Computed values

MACE-MPA-0 (machine-learned potential) gives hexaboron monoxide (space group No. 166) a cell volume per atom of 7.2 A^3/atom. In experiments on it, the volume is 7.34 Å³/atom (diffraction). DFT (PBE) gives MgZn₂O₃ (space group No. 36) (uniaxial [010] strain of -0.8%) a maximum distance from Mg to its first-shell neighbors of 1.995 Å and a mean strain normal to the load axis of 0.273 %. DFT (PBE) predicts that CuGaW₂O₈ (space group No. 3) (biaxially strained by +0.5% in the (010) plane) has a conduction-band effective mass of 1.56 m0. PET-OMat-S (machine-learned potential) gives InAl₅Sb₆ (space group No. 21) (uniaxial [100] strain of +3.6%) a cell volume per atom of 31.6 A^3/atom.